Computed values

Crystal & Space group & Functional & Remark & E$_{form}$ [eV/atom] & expt. \\
\hline
cubic Rh$_4$Nb$_4$SbAs$_3$ & P$\bar{4}$3m & MACE-MPA-0 (machine-learned potential) & - & -0.34 & - \\
orthorhombic Li$_4$RbCsF$_6$ & Cmmm & TPSS & doubtful: it includes the strain energy of another functional's geometry & -2.80 & - \\
Ag3AuSe2 & R-3c & DFT (PBEsol) & - & 0.01 & Ag3AuSe2 (I4132): formation enthalpy = -77 kJ/mol (at 298 K, by galvanic cell measurements) \\
cubic Hf$_3$MgP$_4$ & Pm$\bar{3}$m & DFT (PBEsol) & - & -1.12 & - \\